First-principles data

AlInN4Sc2 (010) (C2/m, no. 12), 4.8 Å film; PBE; electron affinity 3.53 eV
AlAs3Ga2 (11-20) (P3m1, no. 156), 4.1 Å film; SCAN; electron affinity 3.66 eV
AsIn6P3Sb2 (010) (Cm, no. 8), 6.5 Å film; PW91; electron affinity 4.40 eV
MgO4Sn3 (Pmm2, no. 25), 2D sheet, 2 layers; revTPSS (remark: doubtful); electron affinity 3.81 eV
costibite CoSbS (Pmn21), (100) surface, 3.6 Å film; PBEsol; electron affinity 4.60 eV
BiSbTe3, 2D sheet, under +3% of biaxial strain in its plane; HSE06 (remark: doubtful); electron affinity 4.68 eV
GaInSe2 (R3m, no. 160), 2D sheet, 3 layers; r²SCAN (remark: doubtful); electron affinity 4.92 eV
Cd2S2SeZn (11-20) (P3m1, no. 156), 4.1 Å film; PBE0@PBE; electron affinity 3.19 eV
chalcostibite CuSbS2 (Pnma), (100) surface, 15.0 Å film; PBE; electron affinity 4.82 eV; vs experiment: CuSbS2 (Pnma): electron affinity = 3.43 eV (XPS)
As2Fe2Sr (101) (I4/mmm, no. 139), 3.8 Å film; LDA (remark: doubtful); electron affinity 4.45 eV
GaIn4P5 (11-20) (R3m, no. 160), 4.1 Å film; PBEsol; electron affinity 3.71 eV
Al5As6Ga (10-10) (P31m, no. 157), 18.2 Å film; AM05; electron affinity 3.76 eV
MoS2, S_Mo^{0} center in a sheet, 36-atom cell; PBE; electron affinity 4.99 eV
As2Be2Ca (11-20) (P-3m1, no. 164), 5.8 Å film; PBEsol; electron affinity 3.49 eV
O3PdSr2 (001) (Immm, no. 71), 6.4 Å film; r²SCAN; electron affinity 2.38 eV
Hg3O2Cl2 (P21/c), (001) surface, 9.6 Å film; HSE06@PBE (remark: doubtful: the cells may differ in a second way, such as a distortion that only some of them made, so their differences needn't come from the stated change); electron affinity 5.07 eV
HfO4Zr (100) (Pmmn, no. 59), 3.6 Å film; r²SCAN; electron affinity 2.23 eV
HfO2 (P42/nmc), (100) surface, 19.7 Å film; PBE; electron affinity 1.93 eV; vs experiment: HfO2 (phase not stated): electron affinity = 2.5 eV
HfSiC2 (R3m), (11-20) surface, 8.2 Å film; PBEsol; electron affinity 3.11 eV
CdCl2 (R-3m, no. 166), 2D sheet, 1 layer; PBEsol+D3(BJ); electron affinity 4.13 eV
AlGaN2 (100) (Pmn21, no. 31), 7.9 Å film; LDA; electron affinity 3.93 eV
Ni2O3 (0001) (R-3c, no. 167), 4.4 Å film; r²SCAN; electron affinity 4.76 eV
Ba2SnO4, (001) film, about 13 Å thick; PBEsol; electron affinity 1.30 eV
Ge2SiSn (11-20) (P3m1, no. 156), 8.2 Å film, hydrogen-capped; PBEsol; electron affinity 3.50 eV
GaMgO4Sc (11-20) (R3m, no. 160), 8.3 Å film; PBE; electron affinity 2.72 eV
GeO4Sn (100) (P-421m, no. 113), 9.2 Å film; optB88-vdW; electron affinity 6.60 eV
Ag2S (010) (Cmcm, no. 63), 11.1 Å film; PBE; electron affinity 4.13 eV; vs experiment: Ag2S (P21/c): electron affinity = 3.66 eV
rock-salt CaSe (110), 6.2 Å film; PBE0@PBE; electron affinity 2.09 eV; vs experiment: CaSe (Fm-3m): electron affinity = 2.32 eV (temperature dependence of conductivity and thermionic emission)
BN (Fmm2, no. 42), 2D sheet, 2 layers; LDA; electron affinity 2.10 eV; vs experiment: BN (cubic, F-43m): electron affinity = -0.3 eV
Mo2S3Te (P21/m), sheet, 1 layer; r²SCAN+rVV10 (remark: doubtful); electron affinity 3.59 eV
gamma-In2S3 (P-3m1, no. 164), 2D sheet, 1 layer; HSE06@PBE; electron affinity 5.63 eV
Be2Cd2HgTe5 (11-20) (R3m, no. 160), 6.4 Å film; LDA; electron affinity 4.18 eV